With PET-OMat-S (machine-learned potential), we obtain for Ti5Al4 (P63/mcm) a mean atomic volume of 16.4 Å^3/atom.
Calculations on CoNi (Pmma) with LDA yield a density of states within about 0.2 eV of the Fermi energy of 1.060 states/eV per atom, an average electron speed at the Fermi level of 2.584 10⁵ m/s, a spin polarization around the Fermi energy of -71.66 %, a maximum site-projected spin moment of 1.654 Bohr magnetons, a magnetocrystalline anisotropy energy (MAE, easy axis positive) of -0.001 meV atom⁻¹ and a MAE density (easy axis if positive) of -0.011 MJ/m³. In the lab, Co0.5Ni0.5 (alloy, Fm-3m) shows a magnetic anisotropy constant of -0.0108 MJ/m³ (293 K, K1; composition in %). In the lab, CoNi (Fm-3m) shows an ordered moment of 1.8 μB (for Co, neutron diffraction).
With evGW0@r²SCAN, we obtain for Pb2Hg2SeTe3 (P-4m2) a calculated band gap of 0.83 eV.
With PET-OMat-S (machine-learned potential), we obtain for ZrPt₄Au₄ (I4/mmm) a VRH shear modulus G of 44.86 GPa, a Hill-averaged Young's modulus of 124.4 GPa, an elastic stiffness constant C11 of 252.3 GPa, an elastic stiffness constant C12 of 146.0 GPa, an elastic stiffness constant C13 of 160.8 GPa and an elastic stiffness constant C33 of 215.5 GPa.
With PBEsol, we obtain for CdBe₄S₃Te₂ (Imm2) a VRH shear modulus G of 38.82 GPa, a Hill-averaged Young's modulus of 98.72 GPa, an isotropic Poisson ratio (VRH) of 0.272, a longitudinal wave speed c_L in a polycrystal of 5.331 km s⁻¹ and a transverse elastic wave velocity in the polycrystal of 2.986 km s⁻¹.
With PBEsol, we obtain for MgHgS₂ (P3m1) (at 2 GPa) a mean atomic volume of 23.3 Å^3/atom.
With PBEsol, we obtain for In3Ga4P6As (Cm) an electron effective mass m* of 0.07 m_e.
With r2SCAN, we obtain for Ga₄B₃P₇ (Imm2) a calculated smallest direct gap of 1.062 eV.
With evGW0@r²SCAN, we obtain for Ga2BPAs2 (Imm2) a calculated smallest direct gap of 1.397 eV.
With v2-sregTM, we obtain for Ni2SSe2 (R-3m) (at 3 GPa) a calculated band gap of 0.00 eV.
With PBEsol, we obtain for Hf₂SiGe (Fm3̄m) (at 12 GPa) a mean atomic volume of 16.3 Å^3/atom.
Calculations on Ti₄Se₃S (C2) with PBEsol (remark: without LO-TO splitting) yield a maximum zone-center phonon frequency (no LO-TO splitting) of 342 cm⁻¹.
Calculations on Ag2ZnSiO4 (Pc) with r2SCAN yield a mean atomic volume of 13.0 Å^3/atom. Experiment gives Ag2ZnSiO4 (Pc) a volume of 12.98 Å³/atom (diffraction).
Calculations on Ni₃AlGa₂ (P4/mmm) (at 2.5 GPa) with r2SCAN yield a spectral reflectance at 589 nm of 37.10 %, an index of refraction n for 589 nm light of 2.486, an imaginary refractive index (589 nm) of 1.912, an index of refraction n for 193 nm light of 2.144 and an imaginary refractive index (193 nm) of 2.925.
With HSE06, we obtain for MgAl₂O₄ spinel (-0.5% biaxial strain in the (110) plane) a calculated band gap of 7.24 eV.
With BLYP, we obtain for BaLaPt (P4/nmm) (remark: doubtful) a density of states within about 0.2 eV of the Fermi energy of 1.047 states/eV per atom.